Calculated properties

compound & symmetry & case & functional & calculated band-gap energy [eV] & measured \\
\hline
rhombohedral gallium(II) sulfide & R-3m, #166 & isolated sheet, 1 layer & PBE+D4 & 2.43 & GaS (3-layer polytype, R-3m): band gap = 2.55 eV (film, room-temperature photoluminescence) \\
fergusonite YNbO4 & C2/c & (110) surface, 9.6 Å film & HSE06@PBE & 5.42 & bulk YNbO4 (C2/c): optical gap = 4.3 eV (luminescence excitation spectrum) \\
rhombohedral YLuAsBi & R3m, #160 & (11-20) surface, 8.4 Å film & GGA-PBE & 0.00 & - \\
skippenite (Bi$_2$Se$_2$Te) & R-3m, #166 & isolated sheet, 1 layer & r²SCAN & 1.53 & bulk Bi2Se2Te (alloy, R-3m): band gap = 0.25 eV (ARPES at 10-80 K) \\